DFT results

When Mg2Ca2As2IBr [Pmm2] (periodic 1/1 multilayer) is calculated with GLLB-SC, the effective mass of electrons is 0.26 m₀.
When Zr2CS MAX phase is calculated with DFT-PBEsol, the formation energy is -1.52 eV/atom.
We ran DFT-PBE on Cd2SeSO8 [C2/m] (2 + 2 superlattice) and found that its harmonic average of the effective mass of holes over crystal directions is 1.892 m₀.
When Li2SrTa2O7 [I4/mmm] is calculated with DFT-PBEsol, the mass per unit volume is 6.750 g/cm³, the ⟨dNN⟩ is 2.033 Å, the lattice constant a is 3.948 Å, the length of lattice vector c is 18.17 Å and the avg. distance from Ta to its 6 NNs is 1.984 Å. Measurements on it find a = 3.95, c = 18.2 Å (diffraction).
We ran DFT-HSE06 on antifluorite Na2Se and found that its calculated bandgap energy is 2.80 eV.
We ran DFT-PBEsol on BiSnNi2 [P-3m1] (periodic 2/2 multilayer) and found that its mean density of states in a window of roughly ±0.4 eV centred on EF is 0.541 states/eV per atom, its G_VRH is 48.98 GPa, its Young's modulus (Voigt–Reuss–Hill average) is 128.9 GPa, its Poisson's ratio νH in the Hill approximation is 0.316, its longitudinal sound velocity vl (polycrystalline) is 4.177 km/s and its isotropic aggregate VS is 2.167 km/s.
We ran PET-OMAD-S+D3(BJ) (machine-learned potential) on TiZrPb2O6 [P4mm] (periodic 1/1 multilayer) and found that its atomic volume is 13.1 Å^3/atom.
We ran DFT-PBEsol on InNi2Sb [Pmn21] and found that its mean density of states in a window of roughly ±0.4 eV centred on EF is 0.398 states/eV per atom.
When GaSbAl2N2As2 [P3m1] (periodic 2/2 multilayer) is calculated with DFT-PBEsol, the atomic volume is 18.6 Å^3/atom.
When Hf2Zr2H7O [Cmm2] (1 + 1 superlattice) is calculated with SevenNet-l3i5 (machine-learned potential), the formation energy is -0.75 eV/atom.
We ran DFT-PBEsol on InGa3As4 [Pmm2] and found that its lattice constant a is 4.076 Å, its b lattice parameter is 8.169 Å, its length of lattice vector c is 5.759 Å, its mass per unit volume is 5.400 g/cm³, its ⟨dNN⟩ is 2.473 Å and its avg. distance from As to its 4 NNs is 2.499 Å.
When NaCl-type HfC is calculated with DFT-PBE, the mean density of states in a window of roughly ±0.4 eV centred on EF is 0.150 states/eV per atom.
When ZnMgCd2SeTe3 [Pm] (periodic 1/1 multilayer) is calculated with PET-OMat-S (machine-learned potential), the atomic volume is 32.3 Å^3/atom.
When ZrSnSe4 [P3m1] is calculated with GW (G0W0 from PBE), the calculated bandgap energy is 0.87 eV.
When a sheet of MoSe2 (two layers, turned 180°, Se over Mo) is calculated with DFT (LDA), the electron affinity χ is 4.23 eV.
When YLaH2O4 [Pm] (periodic 1/1 multilayer) is calculated with MACE-MPA-0 (machine-learned potential), the formation energy is -2.77 eV/atom.
We ran DFT-PBE on NbKO3 [P4mm] (remark: doubtful) and found that its harmonic average of the effective mass of holes over crystal directions is 1.561 m₀.
When half-Heusler ZnNiSb is calculated with rSCAN, the mean density of states in a window of roughly ±0.4 eV centred on EF is 0.354 states/eV per atom.
When PdCo [P-6m2] is calculated with PBE+D2, the mean density of states in a window of roughly ±0.4 eV centred on EF is 1.090 states/eV per atom, the spin polarization ratio near the Fermi energy is -73.31 % and the maximum site-projected spin moment is 1.957 μ_B. In the lab, PdCo (phase not stated) shows an ordered moment of 2 μB (for Co, neutron diffraction).
When Hf2CN [P4/mmm] (1 + 1 superlattice) is calculated with DFT-r2SCAN, the mean density of states in a window of roughly ±0.4 eV centred on EF is 0.212 states/eV per atom.
When a 2D form of WS2 (double layer, interlayer rotation 180°, S at the W top site) is calculated with rev-vdW-DF2, the calculated bandgap energy is 1.42 eV.
When a 2D form of AlInCdS4 is calculated with HSE06@PBE (remark: doubtful), the electron affinity χ is 3.82 eV.
We ran DFT (LDA) on a 2D form of CdF2 (bilayer, 180° twist, F on top of F) and found that its electron affinity χ is 5.76 eV.
We ran optB88-vdW on AlPt2LaSi [P4/nmm] (remark: doubtful: it includes the strain energy of another functional's geometry) and found that its formation energy is -1.09 eV/atom.